According to PBE, c-BN (at 6 GPa) has a mean high-frequency relative permittivity of 4.599, a static refractive index n(0) averaged over directions of 2.144 and a birefringence Δn (n_e − n_o) of 0.000. Measurements on BN (F-43m) at ambient pressure find an electronic permittivity of 4.5. Measurements on BN (hexagonal layered (hBN), P63/mmc) at ambient pressure find a size of the birefringence of 0.9 (single crystal, at 250 nm, optically negative, imaging spectroscopic ellipsometry). Measurements on BN (zincblende, F-43m) at ambient pressure find a refractive index of 2.117 (nominally at 540-590 nm).
At the PBEsol level, GaInSb2 [No. 156] (-1% biaxial strain in the (0001) plane) shows a total energy per atom referenced to zero strain of 2.454 meV/atom and an average of the two in-plane principal stresses (tension taken as positive) of -1.067 GPa.
At the r²SCAN level, BaCl6Sr2 [No. 174] (-1.5% biaxial strain in the (0001) plane) (remark: doubtful) shows a hole eff. mass (directional harmonic avg.) of 1.362 m_e.
At the PET-OMAD-S (machine-learned potential) level, C3Hf8N3 [No. 12] shows a lowest optical phonon frequency at Γ (imaginary shown as negative) of 85.57 cm-1.
According to PBEsol, a free-standing 2D crystal of MoSeTe (+2.4% biaxial strain in its plane) has a mean nearest-neighbour distance of 2.604 Å, a thickness t measured between outermost atomic centres of 3.416 Å, a shortest center-to-vertex distance in the Se coordination polyhedron of 2.548 Å and a longest Se–neighbour distance in the first coordination sphere of 2.548 Å.
According to PBE, Co5Fe6Ni [No. 47] (+1.6% uniaxial strain along [010], other dimensions held) has a DOS near E_F (about ±0.4 eV) of 0.838 states/eV per atom, a spin polarisation in the vicinity of the Fermi level of -62.49 %, a largest local magnetic moment (spin contribution) of 2.827 μ_B, a total energy per atom referenced to zero strain of 2.323 meV/atom and a tension-positive uniaxial stress of 3.793 GPa.
At the PBEsol level, NbTaW2 [No. 216] shows a ΔE_f of -0.07 eV atom⁻¹.
According to PBEsol, Au3BiIn [No. 10] (-3% biaxial strain in the (001) plane) has an average of the two in-plane principal stresses (tension taken as positive) of -1.310 GPa.